TbInF4 (Cm) | HSE (remark: 4f levels left out) | calculated Eg 2.93 eV
PtB5P7O26 (P2) | HSE | calculated Eg 3.95 eV
LaY2C6 (C2/m) | r²SCAN | calculated Eg 0.00 eV
Li2MgTiO4 (C2/m) | r2SCAN+U | calculated Eg 3.19 eV
Al1 Ga12 In1 N14 (R3, no. 146) | HSE | calculated Eg 2.89 eV
Ca5Ge2N6 (C2/m) | r²SCAN | calculated Eg 2.55 eV
Dy1 F4 Na1 (P3, no. 143) | HSE (remark: 4f levels left out) | calculated Eg 9.72 eV
Au2 Ra1 S4 Si1 (I222, no. 23) | TASK | calculated Eg 2.59 eV
N1 Sc3 Sn1 (Pm-3m, no. 221) | r²SCAN | calculated Eg 0.00 eV
Mo1 S3 Se3 Sn1 Ta2 (P-1, no. 2) | HSE | calculated Eg 0.89 eV
As2 Au1 Li1 Mg2 (I-42d, no. 122) | HSE | calculated Eg 0.77 eV
Al3 Cd1 Cu1 Sb4 (P-43m, no. 215) | HSE | calculated Eg 0.00 eV
In1 S1 (R3m, no. 160) | HSE | calculated Eg 1.66 eV; vs measured: In1 S1 (Pnnm): band gap = 1.9 eV (single crystal, 300 K, optical measurements)
mitrofanovite Pt3Te4 (R-3m, no. 166) | optB86b-vdW | calculated Eg 0.00 eV; vs measured: band gap = 0 eV (trigonal layered mitrofanovite, metallic, no gap)
RbPbAt3 (R3c) | HSE | calculated Eg 2.05 eV
C3 Li1 N15 Na8 (R3m, no. 160) | HSE | calculated Eg 4.17 eV
NaGaMo3O8 (P63mc) | r2SCAN+U | calculated Eg 2.63 eV
Ge1 Os2 Si2 (Pbcn, no. 60) | HSE | calculated Eg 1.64 eV
MoO3 (P31m) | HSE | calculated Eg 3.58 eV; vs measured: MoO3 (orthorhombic alpha-MoO3, Pnma): band gap = 3.2 eV
Be1 C1 P2 (I-42d, no. 122) | GW (G0W0 from r2SCAN) | calculated Eg 2.14 eV
BaPb3Dy2Ta2O12 (R3) | HSE (remark: 4f levels left out) | calculated Eg 4.29 eV
Rb8Ge4Sb4O3S13I4 (P1) | r2SCAN+rVV10 | calculated Eg 2.56 eV
As1 Ba2 O12 Rb3 W2 (P-1, no. 2) | r2SCAN0 | calculated Eg 6.33 eV
Ag1 Mg1 Na1 Pd1 Sb2 (Pmm2, no. 25) | r2SCAN+rVV10 | calculated Eg 0.00 eV